{"formula": "TlTaB2O6", "sg": "Ama2", "xc": "r2SCAN", "theoretical band gap [eV]": 4.1}
{"formula": "Ta2Co", "sg": "Pnma", "xc": "PBE", "theoretical band gap [eV]": 0.0, "lab value": "Ta2Co (C16, I4/mcm): band gap 0 eV (a metal, no gap)"}
{"formula": "InSbF6", "sg": "R-3", "xc": "HSE06", "theoretical band gap [eV]": 4.0}
{"formula": "Mo5Be2B4", "sg": "Cmmm", "xc": "r2SCAN", "theoretical band gap [eV]": 0.0}
{"formula": "NaCaAs", "sg": "F-43m", "xc": "HSE06", "theoretical band gap [eV]": 2.4}
{"formula": "beta-V2O5", "sg": "P21/m", "xc": "HSE06", "theoretical band gap [eV]": 2.9, "lab value": "V2O5 (Pmmn): band gap 2.3 eV"}
{"formula": "MoRuP", "sg": "Pnma", "xc": "HSE06", "theoretical band gap [eV]": 0.0, "lab value": "band gap 0 eV (a metal, no gap)"}
{"formula": "SrHfO3", "sg": "P4mm", "xc": "PBE0", "theoretical band gap [eV]": 6.1, "lab value": "SrHfO3 (cubic perovskite, Pm-3m): band gap 6.1 eV"}
{"formula": "N2S5O6", "sg": "P1", "xc": "HSE06", "theoretical band gap [eV]": 2.9}
{"formula": "LiZn4N3", "sg": "Imm2", "xc": "r2SCAN", "theoretical band gap [eV]": 0.0}
{"formula": "Rb2CaPbO4", "sg": "C2/m", "xc": "r2SCAN", "theoretical band gap [eV]": 1.9}
{"formula": "KBaGaTe5", "sg": "I4/mcm", "case": "start: r²SCAN", "xc": "GW (G₀W₀@r2SCAN)", "theoretical band gap [eV]": 0.9}
{"formula": "NaSr4B3N6", "sg": "Im-3m", "xc": "HSE06", "theoretical band gap [eV]": 3.1}
{"formula": "minrecordite (CaZn(CO3)2)", "xc": "GW (G₀W₀@r2SCAN)", "theoretical band gap [eV]": 7.5}
{"formula": "Si5P4H10", "sg": "P1", "xc": "HSE06", "theoretical band gap [eV]": 4.2}
{"formula": "Cs2(OH)Cl", "sg": "P21/m", "xc": "r2SCAN+rVV10", "theoretical band gap [eV]": 4.2}
{"formula": "Be2CdAs2", "sg": "P-3m1", "xc": "HSE06", "theoretical band gap [eV]": 0.0}
{"formula": "Sr2SnS4", "sg": "Ama2", "xc": "PBE", "theoretical band gap [eV]": 2.5}
{"formula": "rock-salt NpO", "sg": "Fm-3m", "xc": "r2SCAN", "theoretical band gap [eV]": 0.0}
{"formula": "HgBrCl", "sg": "Pnma", "xc": "DD-r2SCANH with spin-orbit coupling", "theoretical band gap [eV]": 4.5}
{"formula": "HgIBr", "sg": "Pmn21", "xc": "HSE06", "theoretical band gap [eV]": 2.3, "lab value": "HgIBr (alloy, Cmc21): band gap 2.7 eV (approximate absorption edge from UV-vis diffuse reflectance)"}
{"formula": "RbZnSb2", "sg": "I4/mmm", "xc": "r2SCAN", "theoretical band gap [eV]": 0.0}
{"formula": "Li2FeSbO6", "sg": "R3", "xc": "PBE", "theoretical band gap [eV]": 0.8}
{"formula": "K3Ba2Pd2Cl11", "sg": "I4/mmm", "xc": "r2SCAN+rVV10", "theoretical band gap [eV]": 0.0}